| formula | symmetry | system | theory | result | expt. |
|---|---|---|---|---|---|
| YAlB2O6 | C2/c | - | DFT-PBE | enthalpy of formation -2.86 eV/atom | - |
| ReCo | Pmma | - | DFT-PBE | B0 322 GPa | - |
| NaLiSiF6 | P321 | - | DFT (r2SCAN) | magnetic moment per atom 0.00 Bohr magnetons per atom | - |
| CuCrSe2 | R3m | - | DFT-PBE | calculated min. direct gap 0.63 eV | - |
| Li4Ni3NbO8 | R-3m | - | DFT (r2SCAN) | enthalpy of formation -1.95 eV/atom | - |
| Fe4Co3Ge | R-3m | - | DFT-PBE | D_calc 8.41 g/cm^3; formation energy with respect to competing phases 16 meV atom⁻¹; E_coh per atom 4.90 eV/atom; N(EF) 0.41 per eV per atom | - |
| ZnBeSe2 | I-42d | - | DD-r2SCANH with spin-orbit coupling | Eg^dir − Eg (DD-r2SCANH) 0.00 eV | - |
| Na10Fe2O7 | Cm | - | DFT (r2SCAN) | D_calc 2.39 g/cm^3; formation energy with respect to competing phases 75 meV atom⁻¹; E_coh per atom 3.49 eV/atom | - |
| Fe(SO4)F | C2/c | transition: Néel | r2SCAN+U fit to orders, Monte Carlo | Néel temperature from energy mapping 115 K | Néel temperature = 100 K (by magnetic susceptibility) |
| Ba2(BO3)(NO3) | Pmm2 | - | DFT (r2SCAN) | enthalpy of formation -2.10 eV/atom | - |
| LiOsO3 | Pnma | - | DFT (r2SCAN) | mean atomic volume 9.7 Å³/atom | - |
| TaNbN3 | Pnma | - | DFT (r2SCAN) | enthalpy of formation -1.19 eV/atom | - |
| YFe2GeSi | I4mm | - | DFT (r2SCAN) | mean atomic volume 16.1 Å³/atom | - |
| TiIrP | P63mc | - | DFT (r2SCAN) | enthalpy of formation -0.92 eV/atom | - |
| CsZnSb2 | P4/nmm | - | DFT-PBE | magnetic moment per atom 0.00 Bohr magnetons per atom | - |
| ReN2Cl3 | Cm | - | r2SCAN+rVV10 | D_calc 3.30 g/cm^3; formation energy with respect to competing phases 69 meV atom⁻¹; E_coh per atom 4.14 eV/atom | - |